Computed values

Task: estimate the PET-OMATPES (a learned potential that was trained on r2SCAN), at its own relaxed structure and not DFT's result for Cr₂(SO₄)₃ (chromium(III) sulfate) (R3̄).
Answer: atomic volume 12.3 Å³/atom
Measurements on it find a volume of 12.30 Å³/atom (diffraction).

Task: estimate the HSE06 result for rock-salt SrO (Fm-3m).
Answer: isotropic shear modulus 59.3 GPa, polycrystalline Young's modulus E 147 GPa, ν (polycrystalline) 0.236, elastic stiffness constant C11 176 GPa, elastic stiffness constant C12 51.3 GPa and elastic stiffness constant C13 51.3 GPa
As measured, SrO (Fm-3m) has a shear modulus of 58.7 GPa, a Young's modulus of 143 GPa (cubic, 293 K, polycrystal average from single-crystal data), a Poisson's ratio of 0.235 (isotropic average of measured elastic constants), a C11 of 173 GPa and a C12 of 47 GPa.

Task: estimate the HSE06, corrected for spin-orbit coupling result for Sb₂O₅ (antimony pentoxide) (C2/c).
Answer: calculated band gap Eg 2.44 eV
Experimentally, Sb2O5 (phase not stated) has a band gap of 3.0 eV (anodic passive film on the metal).

Q: What does RPBE give for δ-CsPbI3 (Pnma)?
A: The unit-cell edge length a is 11.640 Å, the lattice constant b is 5.021 Å and the c lattice constant is 18.736 Å.
When it is measured, a = 10.434, b = 4.79, c = 17.761 Å (293 K, diffraction, on the paper's own axes).

Task: estimate the vdW-DF3-opt2 result for B2 ZrRu.
Answer: formation energy from the elements -0.67 eV per atom
In the lab, it shows a formation enthalpy of -137 kJ/mol, or -0.712 eV/atom (calorimetry).

Q: What does r2SCAN+D4 give for NaVSi2O6 (C2/c)?
A: The isotropic shear modulus is 75.6 GPa, the polycrystalline Young's modulus E is 189 GPa, the ν (polycrystalline) is 0.251, the elastic stiffness constant C11 is 234 GPa, the elastic stiffness constant C12 is 94.1 GPa and the elastic stiffness constant C13 is 56.3 GPa.

Task: estimate the revPBE+D3 result for baryte (barium sulfate).
Answer: formation energy from the elements -2.26 eV per atom
When BaSO4 (Pnma) is measured, the formation enthalpy is -1473.2 kJ/mol (298 K).

Task: estimate the r2SCAN+rVV10 result for manganese metasilicate clinopyroxene (remark: in its own antiferromagnetic order).
Answer: magnetization M 0.00 μB/atom